Calculated properties

CuAu-type NbIr, vanadium atom occupying a Nb lattice site, 1/16 substitution
functional: DFT-PBEsol
energy of substitution: 0.1 eV

Mg-La-Pd compound MgLaPd in #189, (10-10) face, 19.8 Å thick
functional: rev-vdW-DF2
electronic density of states near the Fermi level (within about 0.2 eV): 0.805 states/eV per atom

cesium palladium mercury chloride (Cs2PdHgCl6) in #139, (100) face, 3.7 Å thick
functional: HSE03
theoretical smallest direct gap: 2.853 eV

ordered InP0.8As0.2 in #166
functional: DFT-PBEsol
remark: without LO-TO splitting
highest Γ-point phonon frequency: 247 cm^-1

stannite Cu2CdSiTe4 in #121, W_{Cu} center, x_W = 10%
functional: hybrid DFT (HSE06)
remark: doubtful
theoretical largest E_g near the Fermi energy: 0.415 eV
theoretical gap between the highest occupied and lowest unoccupied levels: 0.000 eV

scandium telluride (Sc3Te4) in #12, (110) face, 3.9 Å thick
functional: HSE12
remark: doubtful: it includes the strain energy of another functional's geometry
E_surf: 0.5 J/m^2

V-Ni-Al compound VNi2Al3 in #123, (110) face, 7.8 Å thick
functional: rMS-RPBEl
remark: doubtful: it includes the strain energy of another functional's geometry
E_surf: 1.9 J/m^2

rhombohedral Al4C3 in R-3m
functional: HSE03
theoretical largest E_g near the Fermi energy: 1.960 eV
theoretical gap between the highest occupied and lowest unoccupied levels: 1.960 eV
lab value: band gap 2.3 eV (single crystal, optical absorption)

Mg3SeTe2 in Cc
functional: hybrid DFT (HSE06)
cell parameter a: 7.702 Å
unit-cell edge length b: 13.35 Å
c-axis length: 7.689 Å
ρ: 3.624 g/cc
mean nearest-neighbour distance: 2.658 Å
conventional-cell β: 109.3 deg

aragonite CaCO3 in Pnma, (001) surface, 11.9 Å film
functional: HISS
theoretical VBM–CBM gap: 6.4 eV

Sr-Pd-In-Sn compound SrPd2InSn in #129, (100) face, 9.3 Å thick
functional: DFT (r2SCAN)
electronic density of states near the Fermi level (within about 0.2 eV): 0.569 states/eV per atom

niobium oxide (Nb2O5) in #2
functional: LC-ωPBE
theoretical VBM–CBM gap: 9.1 eV
lab value: Nb2O5 (orthorhombic, Pbam): band gap 3.5 eV